With HSE03, we obtain for a SrYAgSSe2(1 1 0) slab (Cmcm, #63) (7.8 Å thin film) a calculated smallest direct gap of 2.597 eV.

With vdW-DF3-opt2, we obtain for an AgBiF4(1 0 1) slab (P4/mmm, #123) (13.0 Å thin film) a calculated smallest direct gap of 2.187 eV.

With r2SCAN, we obtain for a Li2HCl(11-20) slab (R-3m, #166) (8.3 Å thin film) a calculated smallest direct gap of 4.173 eV.

With r2SCAN, we obtain for a 2D sheet of WMo2S5Te (Cm, #8) (N = 2 layers) a calculated smallest direct gap of 0.976 eV.

With HSE12, we obtain for the (010) surface of Ga2Ge2O7 (C2/m) (8.5 Å film) a calculated smallest direct gap of 5.224 eV.

Calculations on Ag2O3 (disilver trioxide) (Fdd2, #43) with HSE06 yield a calculated smallest direct gap of 1.929 eV.

Calculations on an In3As2Sb(1 1 0) slab (Cmc21, #36) (4.3 Å thin film) with mTASK yield a calculated smallest direct gap of 2.800 eV.

With HSE06, we obtain for the (11-20) surface of SrZnOTe (P63mc) (8.3 Å film) a calculated smallest direct gap of 3.342 eV.

Calculations on an ordered Zr0.5Ti0.5O2(1 0 0) slab (P-421m, #113) (7.1 Å thin film) with GW (G0W0@r²SCAN) yield a calculated smallest direct gap of 5.156 eV. In the lab, bulk Zr0.5Ti0.5O2 (alloy, Pbcn) shows a band gap of 3.65 eV (diffuse reflectance at room temperature).

With HSE12+SOC, we obtain for a 2D sheet of WMoSSe3 (Pmc21, #26) (1-layer-thick film) a calculated smallest direct gap of 2.083 eV.

With GAM, we obtain for a Cd2ZnSe3(1 1 0) slab (Cmc21, #36) (12.3 Å thin film) a calculated smallest direct gap of 1.493 eV. As measured, bulk Cd2ZnSe3 (alloy, P63mc) has a band gap of 1.99 eV (295 K, photoluminescence).

Calculations on the (100) surface of Cs2CaI4 (I4/mmm) (12.1 Å film) with HISS yield a calculated smallest direct gap of 5.181 eV.

With HSE06, we obtain for the (11-20) surface of RbCdIrCl6 (P312) (9.8 Å film) a calculated smallest direct gap of 2.471 eV.

With r2SCAN, we obtain for a Cd2HgS2Se(0 1 0) slab (Imm2, #44) (6.3 Å thin film) a calculated smallest direct gap of 1.526 eV.

Calculations on the (010) surface of Bi2AsS2 (C2/m) (4.0 Å film) with HSE06 yield a calculated smallest direct gap of 1.620 eV.

With r2SCAN, we obtain for the (010) surface of K2BeO2 (P21/c) (11.5 Å film) a calculated smallest direct gap of 2.583 eV.

With sX-LDA, we obtain for a BaSbO2Cl(1 0 0) slab (Cmcm, #63) (5.8 Å thin film) a calculated smallest direct gap of 2.847 eV.

With HSE06, we obtain for Pb2CdO2I2 (C2/m) a calculated smallest direct gap of 3.245 eV and a hole mass (harmonic mean over directions) of 1.025 m_e.

With HSE06, we obtain for a Rb2MgCl2I2(1 0 0) slab (I4/mmm, #139) (5.1 Å thin film) a calculated smallest direct gap of 4.581 eV.

Calculations on a Cs2AuH5(1 0 0) slab (I4mm, #107) (12.4 Å thin film) with HSE06 yield a calculated smallest direct gap of 2.415 eV.

Calculations on the (010) surface of SrMg2O3 (Immm) (8.3 Å film) with MVS yield a calculated smallest direct gap of 3.687 eV.

Calculations on a CdHg2Se2Te(1 0 0) slab (Cmc21, #36) (13.2 Å thin film) with HISS yield a calculated smallest direct gap of 1.682 eV.

With HSE06, we obtain for an Ag2Al2SSe3(1 0 0) slab (C2, #5) (10.8 Å thin film) a calculated smallest direct gap of 2.683 eV.

Calculations on a NaBH3(0 1 0) slab (P-1, #2) (12.7 Å thin film) with HSE06 yield a calculated smallest direct gap of 5.327 eV.

With r2SCAN, we obtain for Cu2GeSe3 (Cmc21) a calculated smallest direct gap of 0.154 eV. Experiment gives Cu2GeSe3 (Imm2) a band gap of 0.78 eV.

With PBEsol+D3, we obtain for a Mg2Cd2ZnS5(0 1 0) slab (Cm, #8) (8.0 Å thin film) a calculated smallest direct gap of 2.587 eV.

Calculations on a BaPtTeO6(11-20) slab (P312, #149) (10.5 Å thin film) with PBEsol (remark: doubtful: the cells may differ in a second way, such as a distortion that only some of them made, so their differences needn't come from the stated change) yield a calculated smallest direct gap of 0.511 eV.

Calculations on Pb5S2I6 (C2/m, #12) with LDA yield a calculated smallest direct gap of 1.611 eV. In the lab, it shows an optical gap of 2.0 eV (approximate value, reflection spectra).

With HSE06, we obtain for an InGa3N2As2(0 1 0) slab (Cm, #8) (3.6 Å thin film) a calculated smallest direct gap of 2.671 eV.

Calculations on a BaSr2O3(1 0 0) slab (Immm, #71) (9.2 Å thin film) with HISS yield a calculated smallest direct gap of 3.048 eV.

With PBEsol, we obtain for HfGeO4 (hafnium germanate) (P4/nbm, #125) a calculated smallest direct gap of 3.948 eV.

Calculations on the (11-20) surface plane of CdSnO3 (cadmium metastannate) (R3c, #161) (8.3 Å thin film) with PBEsol yield a calculated smallest direct gap of 0.773 eV. As measured, bulk CdSnO3 (Pnma) has an optical gap of 3.0 eV (at an unstated temperature).